First-principles data

AlNaS2 [P3m1, trigonal] by DFT (PBE) → ρ_calc 1.986 g/cm^3, average distance from each atom to its closest neighbor 2.313 Å, lattice parameter along the a axis 3.889 Å, lattice parameter c 7.284 Å, mean interatomic distance between sodium and its 3 nearest neighbouring atoms 2.592 Å
NbTaSc2O8 [Cmmm, orthorhombic], (1,1) superlattice by RPBE (remark: doubtful: it includes the strain energy of another functional's geometry) → ΔE_f -2.93 eV per atom
CoB [Cmcm, orthorhombic] by rev-vdW-DF2 (remark: doubtful: it includes the strain energy of another functional's geometry) → ΔE_f -0.40 eV per atom
TiZrSr2O6 [P4/mmm, tetragonal], (2,2) superlattice by B3LYP → calculated VBM–CBM gap 3.54 eV
ordered Al0.5Ga0.5N [P-4m2, tetragonal], (3,3) superlattice by r2SCAN meta-GGA → directional harmonic mean hole mass ⟨1/m_h*⟩⁻¹ 0.651 m_e
Pt2SrBaAs2 [P-3m1, trigonal], (3,3) superlattice by DFT (PBE) (remark: doubtful: differences from other cells or methods may come from unequal k-meshes, smearings or other settings) → average DOS within approximately ±0.4 eV of the Fermi level 0.559 states/eV per atom
ordered Cd0.5Hg0.5S [Pmn2_1, orthorhombic] by PET-MAD-S 1.6 (machine-learned potential) → ΔE_f -0.53 eV per atom
Pt [P6_3/mmc, hexagonal] by PET-MAD-S 1.6 (machine-learned potential) → volume 15.5 A^3/atom; vs expt.: Pt (Fm-3m): volume 15.08 Å³/atom (diffraction)
ordered GaSb0.5As0.5 [P-4m2, tetragonal], (2,2) superlattice by DFT (PBEsol) (remark: doubtful) → G_VRH 27.82 GPa, aggregate Young's modulus Y (VRH) 71.26 GPa, Poisson's ratio (Voigt–Reuss–Hill average) 0.281, calculated Vickers hardness (empirical relation) 4.200 GPa, longitudinal wave speed c_L in a polycrystal 4.089 km/s, transverse elastic wave velocity in the polycrystal 2.257 km/s
Sr6SnGeO2 [P4/mmm], 1 + 1 superlattice by DFT (PBEsol) → calculated VBM–CBM gap 0.00 eV
BaLi2Si [Pmmn, orthorhombic] by PBE+D3 → average DOS within approximately ±0.4 eV of the Fermi level 0.197 states/eV per atom
InNb3 [Pm-3n, cubic] by r2SCAN meta-GGA → volume 18.7 A^3/atom; vs expt.: volume 18.64 Å³/atom (diffraction)
Zn2Hg2TeSSe2 [R3m, rhombohedral], (2,2) superlattice by PBE+D4 (remark: doubtful: it includes the strain energy of another functional's geometry) → ΔE_f -0.35 eV per atom
PtSSe, free-standing 2D crystal by DFT-LDA (remark: doubtful) → CBM depth below vacuum 5.08 eV
Al2Li2P2IBr [P3m1, trigonal], (2,2) superlattice by DFT (PBE) (remark: doubtful: it includes the strain energy of another functional's geometry) → ΔE_f -0.20 eV per atom
ordered AlAs0.5Sb0.5 [R3m, rhombohedral] by DFT-LDA → volume 25.6 A^3/atom
MoSe2, sheet, two layers, parallel, Se over Se by PET-OMat-S+D3(BJ) (machine-learned potential) → bilayer E_bind per unit area 0.370 J m-2
Cd2TeSe [P3m1] by MACE-MPA-0 (machine-learned potential) → volume 33.5 A^3/atom
ZrSeTe, sheet, two layers, parallel, Se over Se by PBE+D3(BJ) → calculated VBM–CBM gap 0.00 eV
InTe, free-standing 2D crystal, 180°-twisted bilayer, Te-on-In stacking by HSE06 hybrid DFT → calculated minimum direct band gap 1.731 eV
SnPbGeSi [Pmm2], 3 + 3 superlattice by SCAN (remark: doubtful: the k-mesh, or the interpolation on it, may be too coarse) → average DOS within approximately ±0.4 eV of the Fermi level 0.079 states/eV per atom
TiZrSi2N4O2 [P1, triclinic], (1,1) superlattice by r2SCAN meta-GGA → directional harmonic mean hole mass ⟨1/m_h*⟩⁻¹ 2.078 m_e
Cd2MgZnO4 [P-4m2], 1 + 1 superlattice by MACE-MPA-0 (machine-learned potential) → ΔE_f -1.63 eV per atom
AgPt [P3m1], 2 + 2 superlattice by DFT (PBE) → volume 16.4 A^3/atom
FeCrN2 [P3m1, trigonal] by r2SCAN meta-GGA → average DOS within approximately ±0.4 eV of the Fermi level 0.641 states/eV per atom, degree of spin polarisation around E_F -17.86 %, maximum local spin moment 2.810 Bohr magnetons
TiHfN [P-42_1m, tetragonal], (2,2) superlattice by SevenNet-l3i5 (machine-learned potential) → ΔE_f -1.28 eV per atom
AuSnCu4Ag2 [P3m1, trigonal], (1,1) superlattice by LAK → average DOS within approximately ±0.4 eV of the Fermi level 0.294 states/eV per atom
SbAsS2I2 [P2_1/m, monoclinic], (2,2) superlattice by DFT-LDA → electron band mass 0.26 m_e
NiClBr, free-standing 2D crystal, 180°-twisted bilayer, Cl-on-Ni stacking by PBEsol+U → magnetic moment per atom 0.67 Bohr magnetons per atom
RuCr2NbN2 [P4mm, tetragonal] by r2SCAN meta-GGA (remark: doubtful) → average DOS within approximately ±0.4 eV of the Fermi level 0.563 states/eV per atom, degree of spin polarisation around E_F 50.11 %, maximum local spin moment 1.449 Bohr magnetons
TaBaO3 [Pm-3m, cubic] by DFT (PBEsol) → ΔE_f -2.99 eV per atom
PdNiGeSi [Pm] by DFT (PBEsol) → ΔE_f -0.47 eV per atom